crystal	symmetry	expt.	functional	energy of formation [eV per atom]
monoclinic Ag$_2$HfTe$_3$	C2/m	-	DFT-r2SCAN	-0.53
orthorhombic Ca$_3$CdO$_4$	Pmmn	-	DFT-r2SCAN	-2.65
Ca3Bi4	Cmcm	-	r²SCAN+rVV10	-0.76
rhombohedral Fe$_8$Ir	R$\bar{3}$	-	DFT-r2SCAN	-0.08
tetragonal Ti$_3$Cu$_2$	I4/mmm	-	DFT-r2SCAN	-0.07
YNb3O9	P21/m	-	DFT-r2SCAN	-3.14
tetragonal Al$_2$S$_3$	-	Al2S3 (P61): formation enthalpy = -724 kJ/mol (single crystal, 298 K)	DFT-HSE06	-1.21
rhombohedral TbBiO$_3$	R3c	-	DFT-HSE06	-2.35
orthorhombic LaPd$_3$In$_6$	Pmmn	-	DFT-r2SCAN	-0.63
cubic V$_6$AlGe	Pm$\bar{3}$	-	DFT-r2SCAN	-0.28
tetragonal AgMg$_2$AlS$_4$	I$\bar{4}$2m	-	r²SCAN+rVV10	-1.27
Sc4Ga3Ge	Imm2	-	DFT-r2SCAN	-0.75
tetragonal NdAlGe	I4$_1$md	-	DFT-r2SCAN	-0.78
orthorhombic LiCaN	Pnma	formation enthalpy = -217 kJ/mol (powder, high-temperature oxide melt drop solution calorimetry)	DFT-r2SCAN	-0.78
CsAlF4	P-62m	-	DFT-r2SCAN	-3.65
rhombohedral ZnInGaO$_4$	R3m	-	HSEsol	-1.81